First-principles data

| Formula | Space group | System | Theory | Remark | Result | measured |
|---|---|---|---|---|---|---|
| hexagonal Mo1 S1 Se1 | P$\bar{6}$m2, #187 | biaxial ε$_∥$ = +2.4%, (0001) plane | GFN1-xTB (tight binding) | doubtful: it relaxed to a cell whose proportions differ from the given one's by over 8% | hole effective mass (harmonic mean over directions) 1.410 m₀; ΔE vs. the undeformed cell 11.16 meV per atom; avg. in-plane stress (+ = tension) 3.773 GPa | - |
| tetragonal Al4 Rh3 | I4/mmm, #139 | - | PBEsol | - | mean atomic volume 14.6 A^3/atom | - |
| LaGa2 | P6/mmm | +0.75% biaxial strain in the (0001) plane | PBEsol | - | calculated band gap 0.00 eV | unstrained LaGa2 (P6/mmm): band gap = 0 eV (a metal, no gap) |
| rhombohedral I2 P2 Sb2 Sn1 | R3m, #160 | - | PBE | - | mean atomic volume 29.0 A^3/atom | - |
| rhombohedral As1 Cd1 Ge1 P1 | R3m, #160 | - | PBEsol | - | ΔH$_f$ 0.09 eV/atom | - |
| Se3 Te1 W2 | - | freestanding sheet | r2SCAN | doubtful | conduction band minimum below the vacuum level 3.40 eV | - |
| wurtzite gallium nitride | - | - | LDA | - | C$_{33}$ 402.5 GPa; C$_{44}$ 94.66 GPa; Poisson's ratio ν$_H$ in the Hill approximation 0.264; Vickers hardness H$_V$ from an empirical formula 16.83 GPa; longitudinal wave velocity of the polycrystalline aggregate 7.488 km s⁻¹; transverse acoustic velocity v$_T$ in polycrystalline form 4.241 km s⁻¹ | C33 = 398 GPa (wurtzite, single crystal, bulk), C44 = 105 GPa (298 K), Poisson's ratio = 0.18 (single crystal, 298 K), microindentation hardness = 12 GPa (300 K), longitudinal speed of sound = 7.8 km/s (from the single-crystal elastic constants), transverse speed of sound = 4.44 km/s (from the single-crystal elastic constants) |
| orthorhombic Hf1 O6 Pb2 Zr1 | Pmm2, #25 | - | MACE-MPA-0+D3(BJ) (machine-learned potential) | - | ΔH$_f$ -2.71 eV/atom | - |
| orthorhombic Hf1 Si4 Ti1 | F222, #22 | - | PBE | - | calculated density 6.148 g/cc; mean nearest-neighbour distance 2.597 Å; cell length a 4.935 Å; b-axis length 8.451 Å; unit cell dimension c 8.773 Å; mean Hf-site bond distance (CN = 10) 2.755 Å | - |
| NbMo3C2N2 | Pm | -2.4% biaxial strain in the (010) plane, other dimensions held | r2SCAN | - | DOS near E$_F$ (about ±0.2 eV) 0.259 states/eV per atom; ΔE vs. the undeformed cell 36.66 meV per atom; avg. in-plane stress (+ = tension) -24.17 GPa | - |
| orthorhombic osmium diantimonide | Pnnm, #58 | - | PBE | - | calculated band gap 0.34 eV | band gap = 0.2 eV |
| orthorhombic Au2 Cu1 Mn3 Sn2 | Amm2, #38 | uniaxial strain ε = +1% along [100] | PET-OMat-S (machine-learned potential) | - | mean atomic volume 17.1 A^3/atom | - |
| Y2O3 | Pccn | - | PBEsol | - | ΔH$_f$ -3.51 eV/atom | Y2O3 (Ia-3): formation enthalpy = -1908.5 kJ/mol |
| Sb2Se2Te | - | sheet, +2.25% uniaxial strain in its plane, at right angles to a shortest lattice vector, other dimensions held | HSE06@PBE | - | calculated band gap 1.09 eV | - |
| trigonal vanadium diiodide | P$\bar{3}$m1, #164 | - | r2SCAN | - | hole effective mass (harmonic mean over directions) 1.746 m₀; maximum spin magnetic moment on a single atom 2.565 μ_B | - |
| Co3NiSi4 | R3 | -1.2% uniaxial strain along [0001] | AM05 | - | DOS near E$_F$ (about ±0.2 eV) 0.386 states/eV per atom; ΔE vs. the undeformed cell 1.618 meV per atom; stress along the uniaxial loading direction (positive for tension) -4.159 GPa | - |
| rock-salt LaS | Fm-3m | - | WC | - | DOS near E$_F$ (about ±0.2 eV) 0.577 states/eV per atom; avg. Fermi velocity v$_F$ 6.907 10⁵ m/s | - |
| IrCo3GeSi3 | R3 | at 7.5 GPa | SevenNet-l3i5 (machine-learned potential) | - | lowest optical-branch frequency at the BZ center (negative for an imaginary mode) 111.5 cm^-1 | - |
| HfZrS4 | P2/m | - | PBE+D3(BJ) | - | shortest bond length from Hf to its first coordination sphere 2.538 Å; distance from Hf to its farthest first-shell neighbor 2.542 Å | - |
| Al4P3As | R-3m | - | GFN1-xTB (tight binding) | - | mean atomic volume 17.1 A^3/atom | - |
| trigonal Hf1 S1 Se3 W1 | P3m1, #156 | at the lattice parameters of WMoSSe$_3$ | optB88-vdW | - | DOS near E$_F$ (about ±0.2 eV) 0.222 states/eV per atom | - |
| Li6ZnO4 | P42/nmc | +1.5% biaxial strain in the (001) plane | PBE | - | ΔE vs. the undeformed cell 2.157 meV per atom; avg. in-plane stress (+ = tension) 2.855 GPa | - |
| orthorhombic Ge1 Si3 W2 | Amm2, #38 | biaxial ε$_∥$ = -3%, (100) plane | PBE | - | ΔE vs. the undeformed cell 46.03 meV per atom; avg. in-plane stress (+ = tension) -18.91 GPa | - |
| half-Heusler zirconium nickel tin | - | - | PBEsol | - | calculated minimum vertical band gap 0.863 eV | smallest direct gap = 1.0 eV (half-Heusler, single crystal, optical reflectivity with Kramers-Kronig analysis) |